{"compound": "hexagonal CW", "space_group": "P-6m2, hexagonal", "system": "(0001) in-plane biaxial strain of -3%", "method": "GGA-PBE", "cell parameter a [Å]": 2.836, "length of lattice vector c [Å]": 2.884, "density ρ [g/cm3]": 16.19, "mean distance to the closest neighbouring atom [Å]": 2.182, "shortest bond length from W to its first coordination sphere [Å]": 2.182, "longest center-to-vertex distance in the W coordination polyhedron [Å]": 2.182, "experiment": "unstrained CW (hexagonal, P-6m2): a = 2.906, c = 2.838 Å (X-ray diffraction), density = 15630 kg/m³"}
{"compound": "AgAuSn3", "space_group": "C2, monoclinic", "system": "+3% uniaxial strain parallel to [100]", "method": "r²SCAN", "cell parameter a [Å]": 12.12, "unit-cell parameter b [Å]": 6.294, "length of lattice vector c [Å]": 6.252, "density ρ [g/cm3]": 9.217, "mean distance to the closest neighbouring atom [Å]": 2.825, "shortest bond length from Au to its first coordination sphere [Å]": 2.799}
{"compound": "Bi3Sb2Te5", "space_group": "R-3m, rhombohedral", "system": "pressure: 3 GPa", "method": "GGA-PBEsol", "cell parameter a [Å]": 4.713, "length of lattice vector c [Å]": 45.80, "density ρ [g/cm3]": 8.530, "mean distance to the closest neighbouring atom [Å]": 3.112, "shortest bond length from Sb to its first coordination sphere [Å]": 3.080, "longest center-to-vertex distance in the Sb coordination polyhedron [Å]": 3.103}
{"compound": "ordered W0.5Mo0.5S2", "system": "freestanding sheet, uniaxial ΔL/L0 = +1% along the in-plane direction orthogonal to a shortest lattice vector", "method": "GGA-PBEsol", "cell parameter a [Å]": 3.137, "unit-cell parameter b [Å]": 5.500, "mean distance to the closest neighbouring atom [Å]": 2.396, "vertical height h between the lowest and highest atoms [Å]": 3.118, "shortest bond length from W to its first coordination sphere [Å]": 2.397, "longest center-to-vertex distance in the W coordination polyhedron [Å]": 2.399}
{"compound": "epsilon-Ag3Sn", "space_group": "Pmmn, orthorhombic", "system": "(010) in-plane biaxial strain of +4.5%", "method": "GGA-PBEsol", "cell parameter a [Å]": 5.002, "unit-cell parameter b [Å]": 5.707, "length of lattice vector c [Å]": 5.354, "density ρ [g/cm3]": 9.611, "mean distance to the closest neighbouring atom [Å]": 2.849, "shortest bond length from Sn to its first coordination sphere [Å]": 2.856, "experiment": "Ag3Sn (Pmmn): a = 2.99, c = 4.81 Å (on the paper's own axes); unstrained Ag3Sn (Cu3Ti type (oP8), Pmmn): density = 9.93 g/cm³"}
{"compound": "O3-NaO2Sc", "space_group": "R-3m, rhombohedral", "system": "(0001) in-plane biaxial strain of -1.5%", "method": "GGA-PBEsol", "cell parameter a [Å]": 3.103, "length of lattice vector c [Å]": 16.34, "density ρ [g/cm3]": 3.654, "mean distance to the closest neighbouring atom [Å]": 2.185, "shortest bond length from O to its first coordination sphere [Å]": 2.112, "longest center-to-vertex distance in the O coordination polyhedron [Å]": 2.112, "experiment": "unstrained NaO2Sc (R-3m): a = 3.166, c = 16.27 Å (diffraction)"}
{"compound": "AlInPSb", "space_group": "Pmm2, orthorhombic", "system": "+1.2% uniaxial strain parallel to [001]", "method": "GGA-PBEsol", "cell parameter a [Å]": 4.189, "unit-cell parameter b [Å]": 4.257, "length of lattice vector c [Å]": 6.076, "density ρ [g/cm3]": 4.515, "mean distance to the closest neighbouring atom [Å]": 2.525, "shortest bond length from Al to its first coordination sphere [Å]": 2.439}
{"compound": "GaInSeTe", "space_group": "Ima2, orthorhombic", "system": "-1% uniaxial strain parallel to [100]", "method": "r²SCAN", "cell parameter a [Å]": 6.456, "unit-cell parameter b [Å]": 8.423, "length of lattice vector c [Å]": 8.386, "density ρ [g/cm3]": 5.697, "mean distance to the closest neighbouring atom [Å]": 2.683, "shortest bond length from In to its first coordination sphere [Å]": 3.228}